PBEsol+D3(BJ) gives InAl$_3$N$_3$P [P3m1, trigonal] an electronic density of states near the Fermi level (within about 0.2 eV) of 0.073 states/eV per atom.
hybrid DFT (HSE06) gives MgAl$_2$GeN$_4$ [I-42m, tetragonal] a calculated VBM–CBM gap of 4.74 eV.
rev-vdW-DF2 predicts that LiCNS [R3m] has an elastic stiffness constant C$_{13}$ of 11.91 GPa, an elastic stiffness constant C$_{33}$ of 66.80 GPa, an elastic stiffness constant C$_{44}$ of 2.79 GPa, a Poisson's ratio (Voigt–Reuss–Hill average) of 0.373, a longitudinal wave velocity of the polycrystalline aggregate of 4.193 km/s and a polycrystalline transverse sound velocity of 1.890 km/s.
r2SCAN+rVV10 gives ordered Sn$_{0.75}$Ge$_{0.25}$Se [Pm, monoclinic] a lowest zone-centre optic mode frequency (negative when imaginary) of 34.23 1/cm.
PET-OMat-S (machine-learned potential) predicts that Ba$_2$Ga$_3$Sn [Pmm2, orthorhombic] (remark: without LO-TO splitting) has a maximum zone-center phonon frequency (no LO-TO splitting) of 200 1/cm.
MACE-MPA-0 (machine-learned potential) gives AgSeO3 [P2_1/m] a B$_0$ of 56 GPa.
r2SCAN+rVV10 gives FeCo$_2$NiN [P4/mmm, tetragonal] (lattice parameters set to FeCo$_2$PdN values) an electronic density of states near the Fermi level (within about 0.2 eV) of 0.659 states/eV per atom, a spin polarization near the Fermi level of -70.43 % and a largest atomic spin magnetic moment of 2.868 Bohr magnetons.
hybrid DFT (HSE06) gives Tl$_2$AlGaS$_4$ [I-42m, tetragonal] a lowest zone-centre optic mode frequency (negative when imaginary) of -66.26 1/cm.
DFT (r2SCAN) predicts that ZrTiOSe [P-6m2, hexagonal] has a theoretical density of 6.589 g/cm^3, an average nearest-neighbor distance of 2.338 Å, an a-axis lattice constant of 3.424 Å, a unit cell dimension c of 11.62 Å and a ⟨d$_{NN}$⟩ (O site, 6-fold coordination) of 2.235 Å.
DFT (LDA) gives MoMnFeAl [P4mm, tetragonal] (+3.6% (100) biaxial strain) a mean atomic volume of 12.5 Å^3/atom.
hybrid DFT (HSE06) gives TlGaS2 [I4/mcm] a calculated VBM–CBM gap of 0.00 eV. In experiments on TlGaS2 (monoclinic layered, C2/c), the band gap is 2.55 eV (10 K).
M06-SX predicts that CdZn2S2Se [R3m] has a calculated smallest valence-to-conduction band gap at the same k-point of 1.840 eV.
PET-OMat-S (machine-learned potential) gives WO$_2$ (tungsten dioxide) [Fm-3m, cubic] a lowest zone-centre optic mode frequency (negative when imaginary) of 411.4 1/cm.
hybrid DFT (HSE06) gives Sr2PtCu3 [R-3m] a calculated VBM–CBM gap of 0.00 eV.
DFT-PBEsol predicts that KNaCa$_2$Cl$_2$Br$_4$ [Amm2, orthorhombic] has a harmonic mean of the directional hole effective masses of 1.298 m_0, a shear modulus (VRH average) of 9.11 GPa, a Young's modulus E in the Hill approximation of 23.91 GPa, an ω$_{max}$(Γ) of the simulation cell of 236.5 1/cm, an energy of mixing ΔE$_{mix}$ (reference states: KCaClBr$_2$ and NaCaClBr$_2$, both in space group Cmcm) of 2.273 meV atom⁻¹ and a Poisson's ratio (Voigt–Reuss–Hill average) of 0.312.
DFT-PBEsol gives Ta$_2$Nb$_2$W$_4$BC$_3$ [Cm, monoclinic] a mean atomic volume of 13.1 Å^3/atom.
GW (G0W0@r2SCAN) gives ordered Sn$_{0.25}$Si$_{0.75}$O$_2$ [Cmmm, orthorhombic] a calculated smallest valence-to-conduction band gap at the same k-point of 6.314 eV.
PET-OMat-S (machine-learned potential) predicts that Al$_5$P$_2$AsSb$_2$ [R3m, rhombohedral] (-2% (0001) biaxial strain) has an energy relative to the unstrained structure of 8.087 meV atom⁻¹ and an average in-plane normal stress (+ tensile, − compressive) of -2.663 GPa.
DFT-PBEsol predicts that La$_2$O$_3$ (lanthanum(III) oxide) [C2/m, monoclinic] has a mean atomic volume of 16.0 Å^3/atom. In experiments on La2O3 (Ia-3), the volume is 18.62 Å³/atom (diffraction).
PET-OMAD-S (machine-learned potential) gives BaRu$_2$P$_2$ [I4/mmm, tetragonal] a formation enthalpy of -0.97 eV per atom.
hybrid DFT (HSE06) gives Zr$_2$Zn$_3$In [Pmm2, orthorhombic] a B$_0$ of 105 GPa.
DFT (r2SCAN) gives WC-type niobium mononitride (shear strain of +4.5% between the [11-20] and [1-100] directions) (remark: without LO-TO splitting) a maximum zone-center phonon frequency (no LO-TO splitting) of 540 1/cm.
PBEsol+DMFT predicts that CoPd$_2$Al$_3$ [P4/mmm, tetragonal] has a calculated VBM–CBM gap of 0.00 eV.
r2SCANh gives AgMnInTe$_3$ [P1, triclinic] (-1.5% (100) biaxial strain) a magnetic moment per atom of 0.00 μB per atom.
SCAN predicts that LiY2AuO2Te2 [P-4m2] has a mean atomic volume of 19.5 Å^3/atom.
r2SCAN+rVV10 gives IrRh$_3$ [I4/mmm, tetragonal] an electronic density of states near the Fermi level (within about 0.2 eV) of 1.126 states/eV per atom and a mean Fermi speed of 5.199 10⁵ m/s.
DFT (LDA) gives Cs$_2$Na$_3$LiSbAs [Pm, monoclinic] a formation enthalpy of -0.47 eV per atom.
DFT (LDA) predicts that In$_2$GaAlS$_4$ [I-4, tetragonal] has a lowest zone-centre optic mode frequency (negative when imaginary) of 42.61 1/cm.
SevenNet-l3i5 (machine-learned potential) predicts that CaLaNi [Cmcm, orthorhombic] (remark: without LO-TO splitting) has a maximum zone-center phonon frequency (no LO-TO splitting) of 146 1/cm.
DFT-PBEsol gives Ni$_4$PtAl$_5$ [P4/mmm, tetragonal] a B$_0$ of 179 GPa.
HISS predicts that CrB-type VB [Cmcm] (-2.4% uniaxial strain along [010]) has an electronic density of states near the Fermi level (within about 0.2 eV) of 0.183 states/eV per atom, a mean Fermi speed of 4.812 10⁵ m/s, an energy relative to the unstrained structure of 12.14 meV atom⁻¹ and a σ (uniaxial, tension positive) of -19.11 GPa.
HISS predicts that TaVSi$_2$P$_2$ [P4mm, tetragonal] has an electronic density of states near the Fermi level (within about 0.4 eV) of 0.148 states/eV per atom.